| crystal | symmetry | system | experiment | functional | remark | result |
|---|---|---|---|---|---|---|
| bridgmanite (MgSiO3) | Pnma | Sn substituting for Si, 25% Sn | undoped MgSiO3 (enstatite, Pbca): band gap = 8.8 eV (300 K, normal-incidence specular reflectance) | r²SCAN | - | calculated largest energy gap near the Fermi level 5.024 eV; calculated HOMO-LUMO energy gap ΔE$_{HL}$ 5.024 eV |
| Mn5B2Ge | Fmmm | - | - | PBEsol+DMFT | - | maximum long-time d-shell magnetic moment in the paramagnetic phase 1.727 Bohr magnetons; highest instantaneous on-site magnetic moment of the d electrons 2.547 Bohr magnetons |
| NiZrGe(001) slab | Pnma, No. 62 | 7.3 Å slab | - | HISS | - | work function φ 3.40 eV |
| CuPt$_2$Co | P4/mmm, No. 123 | - | - | r²SCAN | - | volume 13.4 Å^3/atom |
| stannite SnCdCu$_2$Te$_4$ | - | - | - | PBEsol+D3(BJ) | - | calculated largest energy gap near the Fermi level 0.525 eV; calculated HOMO-LUMO energy gap ΔE$_{HL}$ 0.000 eV |
| ordered Rb$_{0.8}$K$_{0.2}$H | R$\bar{3}$m, No. 166 | - | - | SevenNet-0 (machine-learned potential) | - | enthalpy of formation -0.20 eV atom⁻¹ |
| Sn$_2$SiGeO$_6$ | C2/m, No. 12 | - | - | MACE-MPA-0+D3(BJ) (machine-learned potential) | doubtful: the cell and its end members may not have kept one structure | formation energy referenced to the Cmcm phases of SnGeO$_3$ and SnSiO$_3$ 8.332 meV atom⁻¹ |
| Al$_2$In$_5$P$_4$Sb$_3$ | Cm, No. 8 | neutral vacant Sb site (VSb) (next to 4 In), supercell of 42 atoms | - | r²SCAN | - | calculated largest energy gap near the Fermi level 0.259 eV; calculated HOMO-LUMO energy gap ΔE$_{HL}$ 0.000 eV |
| Sc$_2$NO(010) slab | C2/c, No. 15 | 12.5 Å slab | - | r²SCAN | - | γ$_{surf}$ 2.53 J m-2 |
| AgCu7 | P2/m | Li substituting for Cu (site 5 of 5), 1 in 28 | - | r²SCAN | - | energy of substitution -0.22 eV |
| Pd$_2$PtZr | Cmcm, No. 63 | - | - | PET-MAD-S 1.6 (machine-learned potential) | - | lowest optical-branch frequency at the BZ center (negative for an imaginary mode) 86.74 cm-1 |
| Al$_2$GaCo$_3$(110) slab | P4/mmm, No. 123 | 6.0 Å slab | - | r²SCAN | - | work function φ 4.89 eV |
| In$_5$NP$_3$As | Cm, No. 8 | - | - | PET-OMAD-S+D3(BJ) (machine-learned potential) | without LO-TO splitting | highest Γ-point phonon frequency 500 cm-1 |
| BiAu$_2$Sr$_2$ | Cmmm, No. 65 | - | - | r²SCAN | - | density of electronic states g(E) within roughly 0.2 eV on either side of the Fermi level 0.258 states/eV per atom |
| IrB (iridium monoboride) | Cmcm, No. 63 | (100) facet, 6.0 Å slab | - | DFT-LDA | - | work function φ 5.10 eV |
| heazlewoodite-type trinickel diselenide(10$\bar{1}$0) slab | - | 5.1 Å slab | - | PBEsol+DMFT | - | maximum long-time d-shell magnetic moment in the paramagnetic phase 0.277 Bohr magnetons; highest instantaneous on-site magnetic moment of the d electrons 1.046 Bohr magnetons; mass enhancement m*/m 1.865 |
| Zn2OSe | I-42d | (110) surface, 3.6 Å film | - | r²SCAN | - | γ$_{surf}$ 0.36 J m-2 |
| Mg$_3$BN$_3$ (magnesium boron nitride) | P4/mmm, No. 123 | Au dopant on a Mg site (AuMg) (5-fold site), 1/24 substitution | - | r²SCAN | - | calculated HOMO-LUMO energy gap ΔE$_{HL}$ 0.000 eV |
| GaTaO$_4$ (gallium tantalate) | Pbcn, No. 60 | - | GaTaO4 (P2/c): band gap = 4.61 eV (powder, diffuse reflectance) | HSE | - | calculated largest energy gap near the Fermi level 4.673 eV; calculated HOMO-LUMO energy gap ΔE$_{HL}$ 4.673 eV |
| NiIr$_2$Ti$_3$Si$_3$ | P$\bar{6}$2m, No. 189 | - | - | GGA-PBEsol | - | density of electronic states g(E) within roughly 0.4 eV on either side of the Fermi level 0.678 states/eV per atom; Voigt–Reuss–Hill shear modulus 78.10 GPa; E$_{VRH}$ 208.7 GPa; elastic constant C$_{11}$ 327.9 GPa; elastic constant C$_{12}$ 202.9 GPa; elastic constant C$_{13}$ 145.0 GPa |
| RbKNaLiTe2 | Pmm2 | - | - | GGA-PBEsol | - | volume 33.1 Å^3/atom |
| HfTa2C2 | Immm | - | - | r2SCAN+D3(BJ)+SOC | - | volume 13.5 Å^3/atom |
| Y4PtIn3 | - | (110) film, about 10 Å thick (on the ordered crystal's own axes) | - | GGA-PBEsol | - | a-axis lattice constant 4.964 angstrom; lattice parameter b 15.79 angstrom; average nearest-neighbor distance ⟨d$_{NN}$⟩ 3.063 angstrom; thickness between the outermost atoms 7.696 angstrom |
| CoIrLaO$_6$ | P312, No. 149 | - | - | GGA-PBEsol | - | volume 12.5 Å^3/atom |
| KAs2 | C2/m | (110) surface, 13.7 Å film | - | r²SCAN | - | conduction band minimum below the vacuum level 3.32 eV |
| SnNb$_4$C$_2$P | P$\bar{6}$m2, No. 187 | Al dopant on a Sn site (AlSn), 1/4 substitution | - | r2SCAN+SOC | - | energy of substitution -0.26 eV |
| GaHgTeI | P3m1, No. 156 | - | - | rVV10 | - | hole eff. mass (directional harmonic avg.) 0.287 m_0; Voigt–Reuss–Hill shear modulus 12.11 GPa; E$_{VRH}$ 31.15 GPa; elastic constant C$_{11}$ 48.71 GPa; elastic constant C$_{12}$ 13.83 GPa |
| Mo$_2$W$_3$V$_3$(100) slab | Immm, No. 71 | 6.1 Å slab | - | r²SCAN | - | average nearest-neighbor distance ⟨d$_{NN}$⟩ 2.468 angstrom; slab thickness d between the centres of the outermost atoms 5.084 angstrom; shortest nearest-neighbor distance 2.337 angstrom |
| TiHfS$_2$Se$_2$ | - | Zr dopant on a Hf site (ZrHf) in a sheet, 1/6 substitution | - | HSE | - | calculated largest energy gap near the Fermi level 0.881 eV; calculated HOMO-LUMO energy gap ΔE$_{HL}$ 0.881 eV |
| SnZrHf(001) slab | Pnma, No. 62 | 13.6 Å slab | - | HISS+SOC | - | work function φ 3.15 eV |
| Ir$_4$ZrMg$_3$ | Im$\bar{3}$m, No. 229 | neutral Ir-on-Zr antisite (IrZr), supercell of 32 atoms | - | r²SCAN | - | density of electronic states g(E) within roughly 0.4 eV on either side of the Fermi level 0.432 states/eV per atom |
| Ga$_3$InBP$_5$ | R3m, No. 160 | - | - | r2SCAN+SOC | - | hole eff. mass (directional harmonic avg.) 0.282 m_0 |